First-principles data

Q: What does DFT (r2SCAN) give for aluminium?
A: The near-Fermi-level density of states (DOS, window half-width ≈ 0.2 eV) is 0.357 states/eV per atom, the average Fermi velocity is 15.30 10⁵ m/s, the isotropically averaged Drude plasma energy is 12.34 eV and the product of resistivity and electron mean free path, averaged over directions is 5.353 10⁻¹⁶ Ω m².
In the lab, Al (Fm-3m) shows a plasma energy of 14.76 eV (Drude fit to measurements, epsilon infinity taken as 1) and a product of resistivity and mean free path of 7.6 10⁻¹⁶ Ω m² (single crystal, by Fuchs' model, residual resistivity against thickness).